DFT results

Crystal, Symmetry, Case, Method, Result, expt.
AgPd2PtS4, P42/m, (121) surface, r²SCAN, surface energy σ 0.75 J/m², -
tetragonal Na2ZnSnS4, -, -, PBE0, formation energy from the elements -0.95 eV atom⁻¹, -
ilmenite-type CuVO3, No. 148, -, r²SCAN, density 5.47 g/cm3; E_compound − E_competing phases -4 meV/atom; energy of cohesion 5.33 eV atom⁻¹, -
LiSiBO4, I-4, -, r2SCAN+rVV10, atomic volume 9.3 Å^3/atom, volume 9.29 Å³/atom (diffraction)